hexagonal GeC in P-6m2, No. 187 was studied in PBEsol, where its mean atomic volume equals 11.0 A^3/atom.

bronze-phase TiO2 (+3% (001) biaxial strain) was studied in PBEsol, where its mean atomic volume equals 12.3 A^3/atom. Measurements on unstrained TiO2 (P42/mnm) find a volume of 10.41 Å³/atom (diffraction).